DFT results

* tetragonal NiCuSn4 in No. 123: PET-OMat-S (machine-learned potential) volume 22 Å³ per atom
* Li2HgGeS2Se2 in C2: MS-PBEl volume 23 Å³ per atom
* PdSi2 in Fm-3m: PBEsol volume 16 Å³ per atom
* orthorhombic NbPt2 in No. 71, (001) plane strained biaxially by +1.6%: PBEsol volume 16 Å³ per atom [lab value: unstrained NbPt2 (Immm): volume = 15.60 Å³/atom (diffraction)]
* tetragonal Cd2SeTe in No. 122, 2 GPa: r2SCAN+SOC volume 31 Å³ per atom
* tetragonal Mo2Ag2Cu in No. 107: MACE-MPA-0 (machine-learned potential) volume 16 Å³ per atom
* cubic Ni3PdIn4 in No. 229: HSE12 volume 16 Å³ per atom
* Li2CaTiO4 in I-42m: BEEF-vdW volume 12 Å³ per atom
* ZrNbN2 in Pmma: HSE06 volume 11 Å³ per atom
* monoclinic TiRhAg in No. 15: SG4 volume 15 Å³ per atom
* orthorhombic AgAl in No. 63: PET-OMAD-S (machine-learned potential) volume 16 Å³ per atom [lab value: AgAl (R-3m): volume = 17.18 Å³/atom (diffraction)]
* cubic BPO4 (boron phosphate) in No. 216: r²SCAN volume 13 Å³ per atom [lab value: BPO4 (P3121): volume = 9.48 Å³/atom (diffraction)]
* trigonal NaAlSe2 in No. 164: HSE06 volume 21 Å³ per atom [lab value: NaAlSe2 (C2/c): volume = 24.88 Å³/atom (diffraction)]
* rhombohedral CdHgZn2S4 in No. 160: PBEsol volume 22 Å³ per atom
* rhombohedral LuAl3O6 in No. 146: MACE-MPA-0 (machine-learned potential) volume 10 Å³ per atom
* Co3Ir3Ni2Si4 in I-42m: LDA volume 13 Å³ per atom